Computed values

Calculations on MgLi₂GeO₄ in Pc, monoclinic with HSE yield a calculated E_g (direct) of 5.90 eV and a calculated fundamental gap including spin–orbit effects of 5.90 eV. In experiments on MgLi2GeO4 (orthorhombic Pmn2_1, Pmn21), the band gap is 5.47 eV (powder, 300 K, diffuse reflectance spectroscopy). With HSE, we obtain for IrAsSe in P213 a calculated E_g (direct) of 2.55 eV. Calculations on Hf3S2 in I4/mmm with r2SCAN+D4 yield a modulus of elasticity in shear of 73 GPa and a Young's modulus of 177 GPa. Calculations on InZnPd in Cmcm, orthorhombic with r2SCAN+rVV10 yield a density of 9.34 g/cm3, an energy above the convex hull of competing phases of 28 meV/atom, a cohesive energy of 3.38 eV per atom and a DOS at the Fermi level of 0.27 per eV per atom.